Benchmark for melilite Sr2CoSi2O7

Static dielectric constant. In the lab it is 8.9 (polycrystal, microwave measurement). Calculations give 8.3 with r2SCAN+U, with HSE06's ε∞ and 8.26 with r2SCAN+U and HSE06.

Net moment. Experiment gives 0.2917 μB (saturation moment per atom, single crystal, in a saturating field, 2 K, high-field magnetization up to 32 T). Calculations give 0 μB/atom with r2SCAN+U, 0 μB/atom with DFT-r2SCAN, 0 μB/atom with r2SCANh, 0 μB/atom with DFT-HSE06 and 0 μB/atom with PBE+U.

Lattice constant a. Experiment gives 8.03 Å (295 K). Calculations give 8.104 Å with PBE+U.

Lattice constant c. Measurements give 5.16 Å (295 K). Calculations give 5.229 Å with PBE+U.